DFT results

compound; symmetry; case; functional; remark; result; lab value
orthorhombic La2SiO4Se; No. 57; -; an estimate of Ce³⁺'s light (PBEsol ΔSCF and a learned potential's force constants); -; "predicted Stokes shift ΔS of the Ce³⁺ activator 0.17 eV; estimated spectral width of each of the two luminescence bands of trivalent cerium at 300 K 169 meV"; -
tetragonal Pt5MgSb; No. 123; Vac_Pt⁰; r2SCAN meta-GGA; -; total magnetic moment change ΔM upon vacancy formation 0.00 μ_B; -
orthorhombic NiSeO4; No. 63; Vac_O⁰; r2SCAN+U with the RPA's correction; -; O vacancy formation energy with RPA correction 1.01 eV; -
orthorhombic Zn6Ag6Nd; No. 71; (010) surface; RPBE; -; ΔE_ads of undissociated O2 at the RPBE level -2.50 eV; -
cubic ordered Cd0.25Zn0.75S; No. 215; -; r2SCAN+rVV10; -; net spin moment 0.00 Bohr magnetons per atom; -
monoclinic CdAg2GeTe2Se2; No. 5; (100) surface; r2SCAN+rVV10; -; ionization energy 5.10 eV; -
monoclinic C2HCl5; No. 14; -; r2SCAN+rVV10; -; "E_latt 70.3 kJ mol⁻¹; E_latt (no dispersion correction) 24.4 kJ mol⁻¹"; -
monoclinic ordered Ag2Te0.5S2.5; No. 8; -; HSE06 hybrid DFT; -; calculated electronic band gap 1.27 eV; -
triclinic Mn7As10O18Cl8; No. 2; -; r2SCAN+U+rVV10; -; "G 9 GPa; Young modulus 24 GPa"; -
AgZnGaTe3; I-42d; -; DD-RSH-CAM with spin-orbit coupling; -; calculated electronic band gap 1.40 eV; -
triclinic Nb8Ti7YC16; No. 2; -; GGA-PBEsol; -; calculated electronic band gap 0.00 eV; -
tetragonal Fe2YB2; No. 139; (103) surface; RPBE; on (103), next to B, Fe and Y; dissociative chemisorption energy of N2 with fragments on neighbouring sites at the RPBE level -2.24 eV; -
orthorhombic CrNdO3; -; -; r2SCAN+U+rVV10, without spin-orbit coupling, over all directions; -; electron band mass 1.13 m₀; -
trigonal GdLa2O3; No. 164; -; r2SCAN+rVV10; -; "G 74 GPa; Young modulus 188 GPa"; -
triclinic CdGe2O5; No. 2; -; HSE06 hybrid DFT; -; ΔH_f -1.57 eV/atom; -
monoclinic PtLu2Si2; No. 12; -; r2SCAN meta-GGA; -; mean atomic volume 18.7 A^3/atom; -
langasite-type NbGa3Ba3Si2O14; -; -; HSE06 hybrid DFT; -; net spin moment 0.00 Bohr magnetons per atom; -
Ba2GaGeP; P21/m; (001) surface; r2SCAN meta-GGA; -; surface energy σ 0.33 J m⁻²; -
tetragonal Hf3Se2; No. 139; (001) surface; rev-vdW-DF2; -; surface energy σ 0.25 J m⁻²; -
cubic double perovskite TaLuPb2O6; -; -; HSE06 hybrid DFT; -; mean atomic volume 14.3 A^3/atom; -
Cu2In2Te3S; C2; -; the study of doping limits (r2SCAN, against HSE06's band edges); -; "n-type pinning energy below the CBM 0.09 eV; E_pin(p-type) − E_VBM -0.25 eV"; -
β-Mg2P2O7; No. 12; -; HSE06 hybrid DFT; -; mean atomic volume 10.7 A^3/atom; volume = 10.69 Å³/atom (diffraction)
monoclinic SnPb15O16; No. 8; -; HSE06+D3; -; ΔH_f -1.06 eV/atom; -
monoclinic ScBiSe3; No. 11; -; r2SCAN meta-GGA; -; ΔH_f -1.17 eV/atom; -